First-principles data

With DFT (r2SCAN), we obtain for Ge2SbScSe5 (P3m1) (remark: doubtful: it includes the strain energy of another functional's geometry) an E_form of -0.67 eV atom⁻¹. With PBE+D3(BJ), we obtain for InSbSeTe2 (C2/m) a V/N of 29.0 A^3/atom. Calculations on ordered KTa₀.₅Nb₀.₅O₃ (R3m) ((0001) biaxial strain, ε = +0.75%) with DFT-PBE yield a theoretical band gap of 2.35 eV. When unstrained KTa0.5Nb0.5O3 (alloy) is measured, the band gap is 3.6 eV. With PBE0@PBE, we obtain for an ultrathin sheet of PdPtS₄ an electron affinity (EA) of 4.70 eV. With DFT-PBEsol, we obtain for Nb₂TaAsO₁₀ (Pm) (uniaxial ε_[010] = -3%, ε⊥ = 0) a mh* (harmonic average over directions) of 1.769 m₀, a strain energy of 11.92 meV per atom and a σ (uniaxial, tension positive) of -9.391 GPa. Calculations on ordered Cs₀.₅Li₀.₅Ta₀.₅Nb₀.₅O₃ (R3m) with DFT-PBEsol yield an electron effective mass of 1.03 m₀. Calculations on HfSSe (P2₁/m) with PBE+D3(BJ) yield a unit-cell parameter a of 5.972 angstrom, a unit-cell parameter b of 3.660 angstrom, a lattice parameter c of 6.324 angstrom, a mass per unit volume of 6.958 g/cm3, a mean distance to the closest neighbouring atom of 2.573 angstrom and a conventional unit cell angle β of 90.72 deg. With HSEsol, we obtain for NaS (P6₃/mmc) a theoretical band gap of 0.00 eV. With PET-OMat-S+D3(BJ) (machine-learned potential), we obtain for Sn₃S₂Se₄ (C2/m) (C2/m-ordered, unlike-pair fraction 33%) an energy per atom referenced to the C2/m-ordered phase with 56% unlike pairs of -1.420 meV per atom. Calculations on B2 AgMg (Pm3̄m) with DFT (r2SCAN) yield a V/N of 18.1 A^3/atom. Experiment gives it a volume of 16.85 Å³/atom (diffraction). With PET-OMAD-S (machine-learned potential), we obtain for SnPb₃ (C2/m) (remark: doubtful) a minimum optical phonon frequency ω_min at the Γ point (imaginary modes negative) of 21.11 cm^-1. With DFT-PBEsol, we obtain for CdMn2ZnTe4 (Cm) a maximum local spin moment of 4.259 Bohr magnetons. With DFT-PBEsol, we obtain for ordered NaCl₀.₆Br₀.₄ (Immm) a mh* (harmonic average over directions) of 1.264 m₀. With PET-OMat-S (machine-learned potential), we obtain for ordered Ge₀.₂Si₀.₈C (R3m) a second-order elastic constant C44 of 150.1 GPa. Calculations on ordered W₀.₅Mo₀.₅Se₀.₅Te₁.₅ (P3m1) with DFT (LDA) (remark: doubtful) yield an electron effective mass of 0.85 m₀. With SevenNet-l3i5 (machine-learned potential), we obtain for GeSnO4 (Cmmm) (+3% uniaxial strain along [010]) a V/N of 11.4 A^3/atom. Calculations on SnHfO₄ (Cmmm) ((001) biaxial strain, ε = -1%) with DFT (r2SCAN) yield a V/N of 12.1 A^3/atom. With DFT (r2SCAN), we obtain for TaAlO₄ (Cmc2₁) (remark: doubtful) an electron effective mass of 2.09 m₀. With PET-OMat-S (machine-learned potential), we obtain for TiWNb₂O₈ (Pmmm) (remark: without LO-TO splitting) a highest phonon wavenumber at q = 0 (without LO–TO splitting) of 678 cm^-1. With DFT-PBEsol, we obtain for AlPtMo₆ (Pm3̄) ([001] axis strained uniaxially by -2%) a V/N of 14.9 A^3/atom. With DFT (LDA), we obtain for Mo3ReS4Te4 (Pm) (+1.6% biaxial strain in the (001) plane) a DOS within ~0.4 eV of EF of 0.386 states/eV per atom. Calculations on InSb ([001] axis strained uniaxially by +2%) with DFT-PBE yield a V/N of 36.3 A^3/atom. Measurements on unstrained InSb (F-43m) find a volume of 34.12 Å³/atom (diffraction). Calculations on ordered W₀.₅Mo₀.₅O₃ (Pm) ([010] axis strained uniaxially by -1.2%) with rVV10 yield a strain energy of 1.354 meV per atom and a σ (uniaxial, tension positive) of -2.732 GPa. Calculations on trigonal Mg₃Sb₂ ((0001) biaxial strain, ε = -1.5%) with DFT (r2SCAN) yield a minimum optical phonon frequency ω_min at the Γ point (imaginary modes negative) of 80.40 cm^-1. Calculations on ZrNiK₂O₄ (F4̄3m) with MACE-MPA-0 (machine-learned potential) (remark: without LO-TO splitting) yield a highest phonon wavenumber at q = 0 (without LO–TO splitting) of 909 cm^-1. With DFT (LDA), we obtain for NiRuSi (F4̄3m) a V/N of 13.2 A^3/atom. With PET-OMat-S (machine-learned potential), we obtain for BiInNi₂ (Pmn2₁) ([010] axis strained uniaxially by +3.6%) a strain energy of 3.285 meV per atom and a σ (uniaxial, tension positive) of 1.516 GPa. Calculations on AgLiS (Cmcm) (+2% biaxial strain in the (010) plane) with mBJ yield a theoretical band gap of 2.21 eV. Calculations on Nb₂BiLiO₆ (P4/mmm) with SevenNet-l3i5 (machine-learned potential) yield a V/N of 13.2 A^3/atom. Calculations on ordered Ga₁.₅Al₀.₅O₃ (Cm) ((001) biaxial strain, ε = +1.6%) with GFN1-xTB (tight binding) yield a strain energy of 4.307 meV per atom and an avg. in-plane stress (+ = tension) of 3.799 GPa. With SevenNet-0 (machine-learned potential), we obtain for Na6AsPO8 (P23) an E_form of -1.93 eV atom⁻¹. Calculations on ordered W₀.₅Mo₀.₅C (Pmm2) ([010] axis strained uniaxially by +0.8%) with DFT-PBEsol yield a DOS within ~0.2 eV of EF of 0.187 states/eV per atom, a mean Fermi speed of 4.961 10⁵ m/s, a strain energy of 1.091 meV per atom and a σ (uniaxial, tension positive) of 4.569 GPa.